formula, space group, system, theory, remark, theoretical band gap [eV], measured
Pt₂HfSe₄Te₂, "Cm, #8", -, SCAN+rVV10, doubtful: the gap is so narrow that the bands may be crossed or inverted, 0.1, -
AuScSrSe₃, "P2₁/m, #11", -, hybrid DFT (HSE06), -, 0.6, -
ordered Sn₀.₅Ge₀.₅S₀.₅Se₀.₅, "Pmmn, #59", -, DFT (PBEsol), -, 0.0, -
ZnAgLaSr, "Pm, #6", "Pm ordered phase, 50% dissimilar pairs", hybrid DFT (HSE06), -, 0.0, -
Föppl-structure LiO, -, -, DFT (PBEsol), -, 2.1, "optical gap = 3.0 eV (powder, 295 K, UV/Vis diffuse reflectance)"
ramsdellite TiO₂, -, under uniaxial strain of +1.5% in the [010] direction, hybrid DFT (HSE06), -, 4.1, unstrained TiO2 (phase not stated): band gap = 3.2 eV (pure)
face-centered cubic Ir, -, "(110) in-plane biaxial strain of +3%, no out-of-plane cell relaxation", DFT (PBEsol), -, 0.0, "unstrained Ir (Fm-3m): band gap = 0 eV (a metal, no gap)"
MgGeAl2In2Te8, Cm, -, MS-B86bl, -, 0.0, -